The (111) surface of L12 Fe3Ga (Pm-3m) (4.2 Å film) was studied in DFT-PBE, where its WF equals 4.76 eV.
A film with its surfaces parallel to the (100) planes of CsHF₂ (thickness ≈ 9 Å, indices referred to the ordered cell) was studied in revPBE, where its computed smallest valence-to-conduction band gap at the same k-point equals 6.337 eV.
Within hybrid DFT (HSE06), the diamond cubic Si (1 1 1) surface (slab thickness 6.3 Å, H-passivated) is found to have an E_vac − E_CBM of 3.21 eV.
Al₃PSb₂ (Imm2) was studied in DFT-PBEsol, where its unit-cell parameter a equals 4.194 Å, its length of lattice vector b equals 12.58 Å, its c-axis length equals 5.916 Å, its volumetric mass density equals 3.783 g/cm3, its avg. NN distance rNN equals 2.475 Å and its minimum atomic pair distance r_min equals 2.375 Å.
Within SevenNet-l3i5 (machine-learned potential), the (010) surface of CdSb (Pbca) (4.1 Å film) is found to have a surface energy γ of 0.21 J/m^2.
BaSrZrSnO6 (I4/mmm) was studied in PBE0+D3(BJ) (remark: doubtful: it includes the strain energy of another functional's geometry), where its mixing enthalpy with respect to P4/mmm Ba₂ZrSnO₆ and P4/mmm Sr₂ZrSnO₆ equals 2.260 meV per atom.
Within DFT-PBEsol, the SnGeSi (1 0 0) surface (C2/m) (slab thickness 12.4 Å, H-passivated) is found to have a surface energy referenced to the bulk and molecular H₂ of 0.367 J/m^2.
Within DFT-PBEsol, the Cs₂NaInCl₆ (1 1 0) surface (Fm-3m) (14.8-Å-thick slab) is found to have a computed bandgap of 2.92 eV. Experiment gives bulk Cs2NaInCl6 (Fm-3m) an optical gap of 4.9 eV (powder, UV-vis absorption).
ZrTaSnS₆ (Cm) was studied in PBE+D3(BJ), where its E_form equals -1.07 eV per atom.
Within PBE+D3(BJ), the point defect Sb_Se (site 1 of 4) in Cd₃Se₂Te (P3m1) (8.33% Sb-doped) is found to have a computed largest Eg near the Fermi energy of 0.201 eV and a computed gap between the highest occupied and lowest unoccupied levels of 0.000 eV.
Within DFT-PBE, the (010) surface of Zr3TiN2 (Amm2) (15.4 Å film) is found to have an avg. NN distance rNN of 2.182 Å, a separation of the film's two opposite outermost atomic planes of 14.33 Å and a minimum atomic pair distance r_min of 2.093 Å.
Within HSE06@PBE, the (110) surface of zinc-blende MgSe (F-43m) (6.3 Å film) is found to have a computed bandgap of 3.54 eV. When bulk MgSe (zinc blende, F-43m) is measured, the band gap is 4.05 eV (300 K).
Within DFT (LDA), the Sn₂SiGe₃ (11-20) surface (P3m1) (slab thickness 4.2 Å, H-passivated) is found to have an E_vac − E_CBM of 3.01 eV.
Within DFT-PBEsol, the TiO₂ (11-20) surface (P6₂22) (6.7-Å-thick slab) is found to have a computed bandgap of 2.76 eV. Experimentally, bulk TiO2 (phase not stated) has a band gap of 3.05 eV (above 800 K).
Within DFT (r2SCAN), the AlBN₂ (11-20) surface (P3m1) (5.7-Å-thick slab) is found to have a computed smallest valence-to-conduction band gap at the same k-point of 3.004 eV.
the chalcopyrite AgGaTe₂ (1 1 0) surface (11.1-Å-thick slab) was studied in hybrid DFT (HSE06), where its E_vac − E_VBM equals 5.69 eV.